* Ti-Cu compound TiCu, thin film exposing the (001) face, slab thickness of about 12 Å: PBE work function 4.14 eV
* 2H-molybdenum ditelluride, In incorporated on the Mo sublattice (In(Mo)), with 12.5% indium: PBE (remark: doubtful) net spin moment of the cell 0.000 μB, largest spin moment on one atom 0.000 μB
* ordered Cs0.5K0.5Br(11-20) surface (R-3m, rhombohedral), film 9.9 angstroms in thickness: PW91 ionization energy 5.50 eV
* Ge1 Si5 Ta3 (C2, monoclinic): PBEsol volume 14.6 Å³/atom
* rhombohedral bismuth triiodide (R-3, rhombohedral), two-dimensional structure, layer count 3: PBEsol+D3 ionization energy 6.38 eV; vs expt.: BiI3 (R-3): ionisation energy 6.3 eV (film, ultraviolet photoelectron spectroscopy)
* Hf8N5 (P-4m2), neutral N vacancy (site 1 of 4), 26-atom cell, Hf-rich: MACE-MPA-0 (machine-learned potential) defect formation energy -0.05 eV
* TiVTe4 (titanium vanadium telluride) (P2/m, monoclinic): rVV10 net moment 0.23 μB/atom
* indium antimonide(110) surface, film 6.9 angstroms in thickness: PBEsol mean distance to the nearest neighbour 2.824 Å, distance between the film's outermost nuclei 5.164 Å, shortest distance between two atoms 2.814 Å
* Fe-Co-Pt-Ni compound FeCoPtNi (Cm, monoclinic): TPSS (remark: doubtful: it includes the strain energy of another functional's geometry) energy of formation -0.06 eV/atom
* Pb6S5Se (P2/m), (110) surface, 11.1 Å film: PBE calculated smallest direct gap 0.869 eV
* Al2 Cl4 Cr1 Mn1 O4 (Fmm2, orthorhombic), two-dimensional structure, 1 ML: HSE06 net moment 0.58 μB/atom
* Ca-Cd-Sn compound CaCdSn (P31m, trigonal), neutral Cd vacancy (V(Cd)), 27 atoms per supercell, pure elements as reference: PET-MAD-S 1.6 (machine-learned potential) defect formation energy 1.08 eV
* sodium chloride, neutral Cl vacancy (V(Cl)), 54-atom supercell, Cl-rich conditions: PBEsol defect formation energy 4.44 eV
* wurtzite AlSb (P63mc), (11-20) surface, 6.5 Å film: RPBE calculated band gap 0.53 eV; vs expt.: bulk AlSb (sphalerite, F-43m): band gap 1.58 eV (300 K, indirect)
* HfTi2VO8 (P2/m), neutral O interstitial, 24-atom cell, from the pure elements: WC (remark: doubtful: it includes the strain energy of another functional's geometry) defect formation energy 1.28 eV
* Na2ThF6 (sodium thorium fluoride) (P-62m, hexagonal), (10-10) slab, film 10.4 angstroms in thickness: PBEsol ionization energy 7.91 eV
* 2H-WSSe, two-dimensional structure, 1 ML: LDA cleavage energy 0.23 J/m2
* ordered W0.75Mo0.25Ge0.25Si1.75 (I4mm, tetragonal): PBE lattice constant a 4.589 Å, lattice constant c 15.84 Å
* C1 Hf1 Mo1 N1 (P3m1, trigonal): revPBE density of states within about 0.4 eV of the Fermi level 0.365 states/eV per atom
* In2GaSb3 (indium gallium antimonide) (Cm, monoclinic), Sn incorporated on the Ga sublattice (Sn(Ga)), 1 of 5 replaced: r2SCAN (remark: doubtful) substitution energy 0.64 eV
* Sb2 Se1 Te2 (R3m, rhombohedral): HSE06@PBE calculated band gap 0.22 eV; vs expt.: Sb2 Se1 Te2 (alloy, R-3m): band gap 0.42 eV (98 K, FTIR)
* zincblende zinc sulphide(110) surface (F-43m, cubic), film 11.6 angstroms in thickness: PBE calculated band gap 2.30 eV; vs expt.: bulk ZnS (zinc-blende, F-43m): band gap 3.67 eV (298 K, direct, optical absorption)
* ordered W0.5Mo0.5SeTe (P-6m2, hexagonal), neutral Se vacancy (V(Se)), 24 atoms/cell: rev-vdW-DF2 calculated widest gap near the Fermi level 0.241 eV, calculated gap between filled and empty levels 0.241 eV
* Pd-Sn compound PdSn4 (Ccce, orthorhombic), (001) slab, film 12.8 angstroms in thickness: vdW-DF-cx density of states within about 0.2 eV of the Fermi level 0.467 states/eV per atom